Q: What does r²SCAN+rVV10 give for Cd2SeS (I-42d) (at 300 K)?
A: The median mean free path of heat carriers is 160 nm, the median heat-carrier speed is 1.9 km/s and the median τ_ph (heat carriers) is 81 ps.

Task: estimate the DFT-r2SCAN result for 4H-silicon carbide (P6_3mc).
Answer: optical dielectric constant 6.62, ionic dielectric constant 3.34, refractive index n 2.57, Δn 0.050, below-gap reflectance 0.194 and electronic dipole polarizability 3.22 Å³ per formula unit
Experiment gives it an electronic permittivity of 6.56 (4-layer polytype, in the basal plane, long-wavelength limit of Cauchy fit to measured indices) and a refractive index of 2.7 (4H). Experiment gives SiC (4-layer polytype, P63mc) a size of the birefringence of 0.0543 (doped, at 584 nm, interference fringes in a prism).

Task: estimate the DFT-r2SCAN result for NdAg2In (Fm-3m).
Answer: neodymium phonon band centre 108 cm⁻¹, silver phonon band centre 79 cm⁻¹ and indium phonon band centre 93 cm⁻¹

Q: What does HSE06+SOC give for electrons in Ca2MgSi2O7 (P-421m)?
A: The S (900 K, doping 1e+18 cm⁻³) is -543 μV/K, the S (900 K, doping 1e+19 cm⁻³) is -347 μV/K and the S (900 K, doping 1e+20 cm⁻³) is -163 μV/K.